Q: What does HSE06+D3(BJ) give for C2N2Se3 in Pnma, orthorhombic (at 1 GPa)?
A: The electron effective mass is 0.65 m0.

Task: estimate the HISS result for Ti2AlO in P6_3/mmc, hexagonal.
Answer: calculated E_gap 0.00 eV

Q: What does DFT (r2SCAN) give for Ca4Ni4Si3Ge in R3, rhombohedral?
A: The crystal density is 3.988 g/cm3, the mean nearest-neighbour distance is 2.451 Å, the cell length a is 8.670 Å, the c is 10.59 Å and the average Ni-site bond length (3 nearest neighbors) is 2.213 Å.

Q: What does SCAN give for LiZrIrSn in P-43m, cubic (remark: doubtful: it includes the strain energy of another functional's geometry)?
A: The energy difference ΔE with respect to the F-43m ordered configuration is 364.8 meV/atom.

Task: estimate the DFT-LDA result for UNi2Al3 in P6/mmm, hexagonal (remark: not the ground state).
Answer: net magnetic moment μ 0.21 Bohr magnetons per atom

Q: What does MS2 give for PbZrSi2O7 in C2, monoclinic?
A: The electron effective mass is 1.11 m0.

Task: estimate the PET-MAD-S 1.6 (machine-learned potential) result for Ba6CaAu in I4/mmm, tetragonal.
Answer: single-crystal elastic constant C44 4.60 GPa and polycrystalline Poisson's ratio ν (Hill average) 0.343

Task: estimate the MACE-MPA-0 (machine-learned potential) result for CaSnCl6 in P312, trigonal.
Answer: single-crystal elastic constant C44 12.00 GPa, polycrystalline Poisson's ratio ν (Hill average) 0.272, polycrystalline P-wave velocity 3.337 km/s, polycrystalline shear wave velocity 1.868 km/s and elastic Debye temperature θD 203.9 K

Task: estimate the DFT (PBEsol) result for NaLiSnTeO6 in R3, rhombohedral (remark: doubtful).
Answer: hole effective mass mh* harmonically averaged over directions 6.143 m0

Q: What does DFT (r2SCAN) give for orthorhombic-I HfO2 (-1% uniaxial strain along [100])?
A: The total energy per atom referenced to zero strain is 1.317 meV/atom and the σ (uniaxial, tension positive) is -3.560 GPa.

Measurements on NbPd3 (I4/mmm) at ambient pressure find a volume of 15.01 Å³/atom (diffraction).
Task: estimate the DFT (r2SCAN) result for D022 NbPd3 in I4/mmm, tetragonal (at 2 GPa).
Answer: mean atomic volume 15.2 A^3/atom

Experiment gives NpAs (Fm-3m) a volume of 24.67 Å³/atom (diffraction).
Q: What does DFT-LDA give for rock-salt NpAs?
A: The mean atomic volume is 22.7 A^3/atom.